DFT results

compound; symmetry; system; method; remark; result; measured
In3Al4P3As4; R3m, #160; -; PET-OMat-S (machine-learned potential); -; atomic volume 24.7 A^3/atom; -
ordered Cd0.5Zn0.5Se; R3m, #160; +4.5% (0001) biaxial strain, out-of-plane dimension fixed; Stillinger-Weber (force field); -; "total energy per atom referenced to zero strain 46.05 meV per atom; mean biaxial stress (tension positive) 6.041 GPa"; -
antifluorite Na2O; -; -; DFT (PBEsol); -; "polycrystalline shear modulus in the Voigt-Reuss-Hill approximation 32.09 GPa; VRH Young's modulus 78.89 GPa; C11 107.8 GPa; C12 18.91 GPa; C44 25.75 GPa"; -
tetragonal WSi2; I4/mmm; -; DFT (PBE); -; "lattice parameter along the a axis 3.229 Å; length of lattice vector c 7.868 Å; ρ_calc 9.714 g/cm^3; average distance from each atom to its closest neighbor 2.613 Å"; a = 3.218, c = 7.896 Å (MoSi2 type), density = 9.857 g/cm³ (tetragonal)
CsN2; I4/mmm; -; DFT (r2SCAN); -; atomic volume 25.8 A^3/atom; -
LaSb2; Cmce; -; DFT (PBEsol); -; computed energy gap 0.00 eV; band gap = 0 eV (a metal, no gap)
In3Ga2AlSb6; P3m1; -; PET-OMat-S (machine-learned potential); -; "polycrystalline shear modulus in the Voigt-Reuss-Hill approximation 21.09 GPa; VRH Young's modulus 53.75 GPa; C11 69.44 GPa; C12 28.58 GPa; C13 19.67 GPa; C33 82.65 GPa"; -
NbWSe4; P-3m1, #164; biaxial ε_∥ = -0.8%, (0001) plane; GFN1-xTB (tight binding); -; atomic volume 18.1 A^3/atom; -
ordered Se1.5S5.5As; P-1, #2; -; PBE+D3(BJ); -; computed energy gap 0.81 eV; -
ordered TiS1.75Se0.25; R3m, #160; -; optB88-vdW; doubtful: it includes the strain energy of another functional's geometry; enthalpy of formation -1.50 eV per atom; -
BaFeO3; P63/mmc; -; DFT (LDA); -; magnetic moment 0.40 μ_B/atom; BaFeO3 (cubic perovskite, Pm-3m): saturation moment per atom = 0.7 μB (powder, in a saturating field, magnetisation)
EuZn2PAs; P3m1, #156; +3.6% [11-20]/[1-100] shear strain; revPBE; -; magnetic moment 1.39 μ_B/atom; -